Simulation summary

Crystal & Symmetry & System & observed & Theory & Remark & Result \\
\hline
NbMoN$_2$ & P-3m1, trigonal & - & - & PBE & doubtful: it includes the strain energy of another functional's geometry & E$_{form}$ -0.71 eV atom⁻¹ \\
NiN & F-43m & - & - & PET-OMat-S (machine-learned potential) & - & volume 10.1 A^3/atom \\
β-Si$_3$N$_4$ & P6$_3$/m, hexagonal & initial structure: P63 & volume = 10.39 Å³/atom (200 K, diffraction) & PET-MAD-S 1.6+D3(BJ) (machine-learned potential) & - & volume 10.3 A^3/atom \\
Zr$_2$GeO$_6$ & P-3m1, trigonal & - & - & PBEsol & - & calculated direct gap E$_g$,dir 2.151 eV \\
SnGeSeTe & Pmn21 & +0.75% uniaxial strain along [100] & - & GLLB-SC & doubtful & effective mass of electrons 0.24 m₀ \\
ZrSnS$_2$Se$_2$ & - & 2D sheet, ε$_{biax}$ = -1.5% in plane & - & RPBE & doubtful & E$_{vac}$ − E$_F$ 5.70 eV \\
LaNiAl & P-62m, hexagonal & - & LaNiAl (phase not stated): band gap = 0 eV (a metal, no gap) & PBE & - & calculated band gap 0.00 eV \\
HfZrN$_2$O & Cm, monoclinic & - & - & r2SCAN & - & a-axis lattice constant 13.69 Å; unit-cell parameter b 3.265 Å; lattice parameter c 8.175 Å; ρ$_{calc}$ 8.707 g/cm^3; mean nearest-neighbor separation 2.125 Å; cell angle beta (conventional cell) 100.6 deg \\
ZrO$_2$ & P4$_2$/nmc, tetragonal & uniaxially strained by +1% along [110] & unstrained ZrO2 (tetragonal, P42/nmc): highest zone-centre phonon = 648 cm⁻¹ (powder, Raman spectroscopy) & PBE & without LO-TO splitting & highest optical phonon frequency at Γ 612 cm⁻¹ \\
CuInO$_2$ & Pna2$_1$, orthorhombic & - & CuInO2 (R-3m): volume = 13.60 Å³/atom (diffraction) & SevenNet-l3i5 (machine-learned potential) & - & volume 18.2 A^3/atom \\
Pb$_2$MgSeTe$_2$ & I4mm, tetragonal & - & - & r2SCAN & - & calculated band gap 0.65 eV \\
Ba$_2$TiSnO$_6$ & P4/mmm, tetragonal & (110)-plane biaxial strain: -3% & - & rigid-ion Morse (force field) & - & volume 12.9 A^3/atom \\
rutile GeO$_2$ & - & - & band gap = 4.68 eV (rutile) & PBEsol+U & - & calculated band gap 1.57 eV \\
B3PSb2 & P3m1 & +2% biaxial strain in the (0001) plane & - & SevenNet-0 (machine-learned potential) & - & E(ε) − E(0) 9.031 meV/atom; direction-averaged in-plane stress σ$_{ip}$ (positive for tension) 4.339 GPa \\
Ga$_4$Al$_2$P$_5$As & Cm, monoclinic & (001)-plane biaxial strain: +2% & - & RPBE & - & directionally averaged hole effective mass (harmonic mean) 0.262 m₀; E(ε) − E(0) 7.365 meV/atom; direction-averaged in-plane stress σ$_{ip}$ (positive for tension) 2.644 GPa \\
TaIrCo$_2$ & P4/mmm, tetragonal & at 15 gigapascals & - & r2SCAN+rVV10 & - & volume 12.2 A^3/atom \\
TaSiC2 & P3m1 & -3.6% uniaxial strain along [0001] & - & PBE & - & calculated band gap 0.00 eV \\
HfV$_3$Si$_3$Ge & Pm, monoclinic & - & - & PET-OMat-S (machine-learned potential) & - & G$_{Hill}$ 74.64 GPa; isotropic Young's modulus in the Voigt–Reuss–Hill (VRH) scheme 193.3 GPa \\
cubic perovskite SrTiO$_3$ & - & - & band gap = 3.2 eV (bulk) & GW (G0W0 from PBE) & - & calculated band gap 3.37 eV \\
LiCuPbN2 & P-4m2 & - & - & LDA & - & calculated band gap 0.00 eV \\
AuTlO$_2$ & P6$_3$/mmc, hexagonal & - & - & r2SCAN & doubtful & D(E) averaged from about 0.2 eV below to about 0.2 eV above E$_F$ 0.255 states/eV per atom \\
Ge$_2$VSbTe$_5$ & P3m1, trigonal & +1.6% biaxial strain in (0001), no Poisson relaxation & - & rev-vdW-DF2 & - & D(E) averaged from about 0.2 eV below to about 0.2 eV above E$_F$ 0.446 states/eV per atom; spin polarisation of the electronic states near the Fermi level 90.03 %; highest spin magnetic moment among all atomic sites 2.119 μ_B; E(ε) − E(0) 4.486 meV/atom; direction-averaged in-plane stress σ$_{ip}$ (positive for tension) 1.622 GPa \\
Li$_2$PdO$_2$ & Immm, orthorhombic & (100)-plane biaxial strain: +2% & unstrained Li2PdO2 (Immm): volume = 10.41 Å³/atom (diffraction) & RPBE & - & volume 11.5 A^3/atom \\
rutile TiO$_2$ & P4$_2$/mnm, tetragonal & uniaxially strained by +2.4% along [001] & unstrained TiO2 (rutile, P42/mnm): smallest direct gap = 3.2 eV & HSEsol & - & calculated direct gap E$_g$,dir 3.217 eV \\
Ni$_3$Ag$_3$Sn$_2$ & P-4m2, tetragonal & - & - & WC & - & D(E) averaged from about 0.2 eV below to about 0.2 eV above E$_F$ 0.522 states/eV per atom \\
ZrSe$_2$ & P-3m1, trigonal & - & - & r2SCAN+rVV10 & - & C$_{33}$ 37.73 GPa; C$_{44}$ 11.24 GPa; Poisson's ratio (Voigt–Reuss–Hill average) 0.217 \\
NbWO$_4$ & I-4m2, tetragonal & uniaxially strained by +0.75% along [100] & - & LDA & - & lattice parameter c 8.326 Å; ρ$_{calc}$ 8.735 g/cm^3; mean nearest-neighbor separation 1.970 Å; minimum distance from O to its nearest neighbors 1.964 Å; maximum first-shell bond length around oxygen 2.118 Å; mean transverse strain ε$_{trans}$ -0.088 % \\
Tl$_3$AsSe$_2$S & Cm, monoclinic & - & - & PBE & doubtful & mean high-frequency relative permittivity 9.592; n$_{avg}$ (long-wavelength limit, mean over directions) 3.097 \\
Au$_5$Sb & R32, rhombohedral & - & - & PBE & - & E$_{form}$ 0.06 eV atom⁻¹ \\
Ga$_2$PSb & R3m, rhombohedral & (0001)-plane biaxial strain: -3% & - & PET-MAD-S 1.6 (machine-learned potential) & - & volume 23.3 A^3/atom \\
HfTiW2Mo2 & Imm2 & - & - & PBEsol & - & volume 17.2 A^3/atom \\
Al$_2$O$_3$ & R-3, rhombohedral & (0001)-plane biaxial strain: +1.6% & unstrained Al2O3 (α (sapphire), R-3c): band gap = 8.8 eV & PBEsol & - & calculated band gap 5.27 eV \\